Simulation summary

| Crystal | Space group | System | Theory | Result | experiment |
|---|---|---|---|---|---|
| AlBa<sub>2</sub>GeP | No. 11 | - | PET-OMat-S (machine-learned potential) | lowest zone-center optical phonon frequency (negative if imaginary) 47.20 cm^-1 | - |
| TaO2 | R-3m | - | r2SCAN+D3(BJ) | cell volume per atom 12.4 Å³ per atom | TaO2 (I41/a): volume = 11.31 Å³/atom (diffraction) |
| zirconium titanium vanadium nitride (ZrTiVN<sub>3</sub>) | No. 156 | (0001) in-plane biaxial strain of +2.4% | DFT (r2SCAN) | cell volume per atom 10.3 Å³ per atom | - |
| CrMoPt6 | P-6m2 | - | hybrid DFT (HSE06) | magnetic moment per atom 0.54 μB per atom | - |
| C<sub>12</sub>H<sub>12</sub>CrO<sub>6</sub> | No. 146 | 1 GPa | EV93 | theoretical minimum vertical band gap 3.317 eV | - |
| ordered Ba<sub>0.5</sub>Sr<sub>0.5</sub>RhO<sub>3</sub> | No. 156 | - | DFT (r2SCAN) | theoretical bandgap energy 0.00 eV | - |
| magnesium scandium indium carbide (MgSc<sub>4</sub>InC<sub>2</sub>) | No. 187 | - | DFT (PBEsol) | near-Fermi-level density of states (DOS, window half-width ≈ 0.2 eV) 0.734 states/eV per atom | - |
| Fe3In2 | R-3m | - | MACE-MPA-0 (machine-learned potential) | lowest zone-center optical phonon frequency (negative if imaginary) 64.60 cm^-1 | - |
| S<sub>2</sub>Se<sub>4</sub>Ta<sub>2</sub>Ti | No. 156 | - | HSE06+D3(BJ) | near-Fermi-level density of states (DOS, window half-width ≈ 0.2 eV) 0.445 states/eV per atom | - |
| MnNiGa2 | P4/mmm | - | DFT (PBEsol) | K<sub>0</sub> 164 GPa | - |
| Mo3Al2C | P4132 | +3% biaxial strain in the (110) plane | DFT (PBEsol) | cell volume per atom 13.7 Å³ per atom | - |
| BIn<sub>3</sub>N<sub>8</sub>Y<sub>4</sub> | No. 156 | 2.5 GPa | DFT (r2SCAN) | cell volume per atom 15.7 Å³ per atom | - |
| tantalum vanadium oxide (TaVO<sub>5</sub>) | No. 26 | - | LAK | electron effective mass m* 1.89 m_e | - |
| Ag2Li2TiS4 | I-42m | - | DFT (PBEsol) | cell volume per atom 20.2 Å³ per atom | - |
| intermetallic InBi | No. 129 | (100) in-plane biaxial strain of -3.6% | DFT (LDA) | theoretical bandgap energy 0.00 eV | - |
| ordered ZnSe<sub>0.125</sub>Te<sub>0.875</sub> | No. 25 | - | DFT (r2SCAN) | K<sub>0</sub> 51 GPa | - |